Calculated properties

SiO2 (Pbca); r2SCAN meta-GGA; average volume per atom: 8.0 Å3/atom [observed: SiO2 (P3221): volume 13.03 Å³/atom (diffraction)]
MnSe2 (Pnnm); r²SCAN+rVV10; maximum on-site magnetic moment: 4.27 μB; magnetic polarization J: 0.00 T; energy change from FM to the most stable non-FM ordering: -46 meV per magnetic atom [observed: MnSe2 (P-3m1): saturation moment per atom 1.3 μB (monolayer, film, approximate, MBE-grown on GaSe-seeded GaAs); MnSe2 (pyrite, Pa-3): ordered moment 5 μB (for Mn)]
BaFe8In4V2O24 (P-3m1); r²SCAN+U; density: 5.22 g/cm3; decomposition energy ΔE_d (compound minus competing phases): 48 meV atom⁻¹
CoPd3S (R-3c); r2SCAN meta-GGA; net magnetic moment μ: 0.00 μ_B/atom
τ-boride Ti3Co20B6, (111) face; r2SCAN meta-GGA; γ_surf: 2.63 J/m2
Be2V(PO4)2 (P2_1/c); r²SCAN+U; density: 3.18 g/cm3; decomposition energy ΔE_d (compound minus competing phases): 30 meV atom⁻¹
MgZn2GaN3 (R3m); HSE06 hybrid DFT; calculated direct band gap: 1.28 eV
SbO(AsO4) (P2_12_12_1); r2SCAN meta-GGA; shear modulus μ: 46 GPa; modulus of elasticity: 112 GPa
CrVO4-type VPO4 (Cmcm); r²SCAN+U; E_form: -2.57 eV/atom
ScAlSiO5 (Pnma); r2SCAN meta-GGA; average volume per atom: 11.9 Å3/atom
beta-V2N (P-31m); r2SCAN meta-GGA; density: 6.21 g/cm3; decomposition energy ΔE_d (compound minus competing phases): -119 meV atom⁻¹; cohesion energy: 5.80 eV/atom; N(E_F): 0.51 per eV per atom [observed: density 5.99 g/cm³ (specific gravity)]
CoMnS2 (R3m); HSE06 hybrid DFT; calculated direct band gap: 2.67 eV
BaZrSnO5 (Pnma); r2SCAN meta-GGA; E_form: -2.89 eV/atom
TiGe3N5 (R-3m); r2SCAN meta-GGA; E_form: -0.48 eV/atom
TiSbCO5 (P2_1/c); r²SCAN+U+rVV10; net magnetic moment μ: 0.00 μ_B/atom
Ag2Zn2SiO5 (P6_3); r2SCAN meta-GGA; density: 5.74 g/cm3; decomposition energy ΔE_d (compound minus competing phases): 64 meV atom⁻¹; cohesion energy: 4.32 eV/atom
Li3Be2(PO4)F4 (R3); an optimally tuned hybrid; calculated energy gap: 10.91 eV
Fe2O3 (C2/m); r²SCAN+U+rVV10; calculated energy gap: 2.41 eV [observed: Fe2O3 (hematite (alpha), R-3c): band gap 1.87 eV (powder, UV-visible diffuse reflectance spectroscopy)]
HgBeS2 (I-42d); the Wannier-Mott model (on r²SCAN's masses and permittivity) (remark: by the Wannier-Mott model); calculated exciton binding energy E_b accounted for in the optical band gap: 0.05 eV
BaGe(BO3)2 (R-3c); r²SCAN+rVV10; shear modulus μ: 52 GPa; modulus of elasticity: 138 GPa
Sn3Se5 (R-3m); r²SCAN+rVV10; average volume per atom: 26.1 Å3/atom
YSn2TaN4 (I-42m); r²SCAN+rVV10; net magnetic moment μ: 0.00 μ_B/atom
Lu2CuO4 (I4/mmm); r²SCAN+U; net magnetic moment μ: 0.00 μ_B/atom
CaZn3O4 (Cm); r2SCAN meta-GGA; net magnetic moment μ: 0.00 μ_B/atom